How well do first-principles methods describe KB5O7(OH)2·H2O (P21/c)?

Volume. Calculations give 9.71 Å³/atom with r²SCAN+rVV10. Measurements give 10.09 Å³/atom (293 K, diffraction).